Computed values

GFN1-xTB (tight binding) run on hexagonal-diamond Ge (P63/mmc) (remark: without LO-TO splitting) finished: highest phonon wavenumber at q = 0 (without LO–TO splitting) = 231 cm-1 [lab value: highest zone-centre phonon = 299 cm⁻¹ (4-layer polytype, powder, Raman)]
r2SCAN+rVV10 run on SnLa2TiO6 (R-3) (remark: doubtful: it includes the strain energy of another functional's geometry) finished: enthalpy of formation = -3.12 eV per atom
DFT (PBEsol) run on LaTaO4 (I-4m2) finished: volume = 16.0 A^3/atom [lab value: LaTaO4 (Cmc21): volume = 13.72 Å³/atom (diffraction)]
TPSS run on CCa₃Te (Pm3̄m) (remark: without LO-TO splitting) finished: highest phonon wavenumber at q = 0 (without LO–TO splitting) = 347 cm-1
r2SCAN meta-GGA run on InCoO3 (P4mm), at 6 GPa (remark: doubtful) finished: density of states N(E) averaged over approximately EF ± 0.2 eV = 0.192 states/eV per atom
DFT (PBE) run on B1 GaP (remark: doubtful: it includes the strain energy of another functional's geometry) finished: total energy per atom referenced to the zinc-blende (B3) structure = 369.6 meV atom⁻¹
DFT (PBEsol) run on SnSiC2 (P3m1) finished: CBM effective mass = 0.38 m0
TPSS run on VMn (Pm-3m) (remark: doubtful) finished: density of states N(E) averaged over approximately EF ± 0.2 eV = 0.315 states/eV per atom
DFT (PBE) run on Al₃O₉Sc₂Y (Cmmm) finished: enthalpy of formation = -2.98 eV per atom
DFT (PBE) run on SnGe2Se3 (C2/m) finished: shortest Ge–X distance (X in the first shell) = 2.778 Å, longest Ge–neighbour distance in the first coordination sphere = 2.968 Å
DFT (PBE) run on HfO₈Ti₃ (P2), +0.75% biaxial strain in the (001) plane finished: cell parameter a = 4.706 Å, b = 5.672 Å, unit cell dimension c = 4.977 Å, D_calc = 5.626 g/cc, nearest-neighbor distance averaged over all atoms = 1.907 Å, shortest O–X distance (X in the first shell) = 1.869 Å
PBEsol+D3(BJ) run on BeMgSe₂ (P6₃mc) finished: volume = 20.8 A^3/atom
PBE+D3(BJ) run on hcp Zn (P6₃/mmc), +1% uniaxial strain along [0001] finished: density of states N(E) averaged over approximately EF ± 0.2 eV = 0.184 states/eV per atom, average Fermi velocity = 14.64 10⁵ m/s, σ_uniaxial (tensile > 0) = 1.602 GPa
DFT (PBEsol) run on CdO₃Sn₂ (C2/m), +2.4% uniaxial strain along [010] finished: CBM effective mass = 0.47 m0
HSE06@PBE run on GaInS₂ (P6̄m2), on the lattice of InGaSe2 finished: calculated bandgap = 1.18 eV
GFN1-xTB (tight binding) run on 2H-Ag, -1.2% biaxial strain in the (0001) plane finished: volume = 18.7 A^3/atom [lab value: unstrained Ag (P63/mmc): volume = 17.81 Å³/atom (diffraction)]
r2SCAN meta-GGA run on AgLiNbZr (Pmm2), -1% biaxial strain in the (100) plane (remark: doubtful) finished: strain energy Es = 1.332 meV atom⁻¹
PET-MAD-S 1.6 (machine-learned potential) run on Cd₂PbSnTe₈Zn₄ (Pm), +1.2% biaxial strain in the (010) plane finished: volume = 33.3 A^3/atom
PET-OMat-S (machine-learned potential) run on Sb₄SeTe (P3̄m1), +1.5% uniaxial strain along [0001] finished: volume = 30.8 A^3/atom
rev-vdW-DF2 run on Pd3NiTe4 (R3m) finished: D_calc = 8.350 g/cc, nearest-neighbor distance averaged over all atoms = 2.591 Å, cell parameter a = 3.961 Å, unit cell dimension c = 39.01 Å, mean bond length between the Pd site and its 6 nearest neighbours = 2.645 Å
DFT (PBEsol) run on InPtTl (F4̄3m) finished: density of states N(E) averaged over approximately EF ± 0.2 eV = 0.452 states/eV per atom, average Fermi velocity = 9.069 10⁵ m/s, shear modulus (VRH average) = 22.81 GPa, E_Hill = 62.85 GPa, c11 = 118.1 GPa, c12 = 69.30 GPa
PET-OMAD-S (machine-learned potential) run on cubic perovskite PbSnO3 (Pm-3m) finished: volume = 13.5 A^3/atom [lab value: PbSnO3 (Fd-3m): volume = 15.39 Å³/atom (diffraction)]
DFT (PBEsol) run on Bi4NO4Br (C2/m), -3% uniaxial strain along [010] finished: strain energy Es = 6.594 meV atom⁻¹, σ_uniaxial (tensile > 0) = -3.842 GPa
DFT (PBE) run on AlN₅Sc₄ (I4/mmm), at 2.5 GPa (remark: doubtful: the gap is so narrow that the bands may be crossed or inverted) finished: calculated bandgap = 0.07 eV